Ca2Ge (Fm-3m), +3% biaxial strain in the (001) plane
functional: PET-OMat-S (machine-learned potential)
atomic volume: 32.8 Å^3/atom
measured: unstrained Ca2Ge (P63mc): volume 31.39 Å³/atom (diffraction)

cubic MoSTe (#216)
functional: PBEsol
atomic volume: 21.7 Å^3/atom

cubic perovskite CsCdF3 (Pm-3m)
functional: PBEsol
atomic volume: 17.9 Å^3/atom

Zn5SSe4 (R3m), +1% biaxial strain in the (0001) plane
functional: PBEsol
atomic volume: 22.0 Å^3/atom

orthorhombic AlN3Sc2 (#71), (001)-plane biaxial strain: -3%
functional: r2SCAN
atomic volume: 10.0 Å^3/atom

monoclinic Al2GaInP4 (#6)
functional: LAK
atomic volume: 22.2 Å^3/atom

trigonal CSi5 (#156)
functional: revTPSS
atomic volume: 16.6 Å^3/atom

tetragonal Pt3W (#139)
functional: SevenNet-l3i5 (machine-learned potential)
atomic volume: 15.6 Å^3/atom